DFT results

tetragonal HfGeN2O (I4mm) / SevenNet-0 (machine-learned potential) / volume 15.5 Å³/atom
BaCaGe4Se10 (P1) / SevenNet-l3i5 (machine-learned potential) / volume 28.9 Å³/atom
tetragonal PdTa8 (I4/mmm) / r²SCAN / volume 17.6 Å³/atom
LiScPtSi (F-43m) / WC / volume 14.6 Å³/atom
monoclinic VLiSe3 (Cm) / r²SCAN / volume 25.8 Å³/atom
fcc Ca (Fm-3m), -1.5% uniaxial deformation along [111] / r²SCAN / volume 42.7 Å³/atom; vs experiment: unstrained Ca (Fm-3m): volume 43.63 Å³/atom (299 K, diffraction)
triclinic PtW (P-1) / EAM (force field) (remark: doubtful) / volume 16.5 Å³/atom
tetragonal AuNbTi (P4/nmm), under an applied pressure of 8 GPa / SCAN+rVV10 / volume 16.2 Å³/atom
GaSb3As4 (P-3m1) / HSE / volume 23.2 Å³/atom
Zn4O3S (I-42m) / optB88-vdW / volume 14.0 Å³/atom
Li2ThGeSe4 (P2/m) / r²SCAN / volume 23.7 Å³/atom
rhombohedral OsTi (R-3m) / DFT-LDA / volume 14.0 Å³/atom; vs experiment: OsTi (Pm-3m): volume 14.61 Å³/atom (diffraction)
Pt2Mo-type Ni2V / PET-OMAD-S (machine-learned potential) / volume 11.0 Å³/atom; vs experiment: volume 11.57 Å³/atom (diffraction)
Sn3Ge2SiN8 (R3m), at 3 GPa / HSE / volume 10.9 Å³/atom
BaSrI2Cl2 (R3m) / rev-vdW-DF2 / volume 38.7 Å³/atom
orthorhombic SnInAu2Sr (Imm2) / PET-OMat-S (machine-learned potential) / volume 25.9 Å³/atom
monoclinic ThAg2Rb2O4 (C2/m) / r2SCAN+D4 / volume 19.3 Å³/atom
trigonal Al2Co2Ge (P-3m1) / optB88-vdW / volume 13.5 Å³/atom
cubic AlNiFeTi (F-43m), (001) biaxial strain, ε = +4.5% / PET-OMat-S (machine-learned potential) / volume 13.1 Å³/atom
tetragonal Cu2Nb3 (I4/mmm) / HISS / volume 15.6 Å³/atom
tetragonal Mo2TiNb2 (I4/mmm) / GGA-PBEsol / volume 16.3 Å³/atom
BaLaCuO4 (I4mm) / r2SCAN+D4 / volume 13.9 Å³/atom
orthorhombic MoP2 (Cmc21), (100) biaxial strain, ε = +2% / GGA-PBEsol / volume 14.8 Å³/atom
monoclinic AuRbKBr3Cl (Pm) / r²SCAN / volume 34.8 Å³/atom